Simulation summary

compound  symmetry  method  volume [Å³/atom]  measured
As4Ni4Sr3  C2/m  r²SCAN  19  -
Cd2HgSeTe2  I-4m2  r2SCAN+rVV10  32  -
La3Sn7  Cmmm  r²SCAN  29  volume = 28.15 Å³/atom (293 K, diffraction)
CuIrMg2O6  P21/c  r²SCAN  10  -
ordered Cd0.75Zn0.25Te  I-42m  B3LYP  36  -
InAlO3  P63/mmc  HSE06  11  -
ordered Mg0.75Cd0.25O  Pmn21  HSE06  13  -
Al4Co2Mn  I4/mmm  r²SCAN  13  -
AsNbNi  Pnma  r²SCAN  14  -
pilsenite (Bi4Te3)  -  r2SCAN+D4  35  volume = 34.22 Å³/atom (diffraction)
stannite CuGaSe4Zn2  I-42m  r2SCAN+rVV10  22  -
AgCd2GaSe2S2  Cm  r2SCAN+rVV10  25  -